Computed values

In the lab, unstrained BaO (Fm-3m) shows an electronic permittivity of 3.9 (from n squared) and a refractive index of 1.98 (at 589.3 nm, 293 K). We ran GGA-PBEsol on rock-salt barium monoxide (+2.4% equibiaxial strain in (001), other strain components zero) and found that its min. optical phonon freq. at Γ (imag. as negative) is -56.27 1/cm, its mean clamped-ion dielectric constant is 4.244, its static refractive index n(0) averaged over directions is 2.060 and its linear birefringence (e-ray index minus o-ray index) is 0.015. When trigonal GaAlAsN [P3m1] is calculated with DFT-LDA (remark: doubtful: it includes the strain energy of another functional's geometry), the E_form is -0.39 eV per atom. As measured, Fe3Se4 (monoclinic Cr3S4 type, C2/m) has an ordered moment of 2.89 μB (powder, for Fe, 4.2 K, neutron diffraction). When cubic triiron tetraselenide [Fd-3m] is calculated with DFT-LDA (remark: not the ground state), the mean density of states in a window of roughly ±0.4 eV centred on E_F is 1.411 states/eV per atom, the spin polarisation near the Fermi level is -16.18 % and the largest on-site spin moment is 0.360 μB. We ran r²SCAN on monoclinic Cs2Na3H5 (cesium sodium hydride) [C2/m] and found that its static ε_r is 12.4. We ran r²SCAN on cubic BeZn3Te4 (beryllium zinc telluride) [P-43m] (+1.5% equibiaxial strain in (111), other strain components zero) (remark: without LO-TO splitting) and found that its highest phonon wavenumber at q = 0 (without LO–TO splitting) is 399 1/cm. When InGa2Te2 [Cm] is calculated with r²SCAN, the ρ is 6.310 g/cm3, the average nearest-neighbor distance is 2.920 angstrom, the average distance between In and its 6 nearest neighbours is 3.055 angstrom and the average distance between Ga and its 6 nearest neighbours is 2.977 angstrom. When Ba2SrMnReO8 [R3m] is calculated with r²SCAN, the E_form is -2.42 eV per atom. We ran AM05 on orthorhombic CaLa2AgAl3Ge2 [Amm2] and found that its E_form is -0.56 eV per atom. We ran SevenNet-l3i5 (machine-learned potential) on trigonal Cd2Hg2Se3Te [P3m1] and found that its E_form is -0.37 eV per atom. We ran GGA-PBEsol on MnCo4Al2In [Pmmm] and found that its calculated electronic band gap is 0.00 eV. We ran HSE on tetragonal Al-Sc-Hf compound AlSc2Hf [P4/mmm] and found that its volume is 21.5 Å3/atom. When tetragonal BaSrSn2N4 (barium strontium tin nitride) [I-4] (-0.5% strain applied along the [110] axis) is calculated with TASK, the calculated direct band gap is 2.422 eV. We ran HSE on CrHfAs2 [P-3m1] (+1% biaxial strain in the (0001) plane) and found that its volume is 18.9 Å3/atom. When monoclinic Rb2CuAgZn2Se4 [C2/m] is calculated with HSE, the calculated electronic band gap is 2.72 eV. When orthorhombic CsRbS2 (cesium rubidium sulfide) [Imm2] is calculated with GGA-PBEsol, the calculated direct band gap is 1.964 eV. We ran r²SCAN on BeAg2Br4 [I-42m] (remark: without LO-TO splitting) and found that its highest phonon wavenumber at q = 0 (without LO–TO splitting) is 470 1/cm.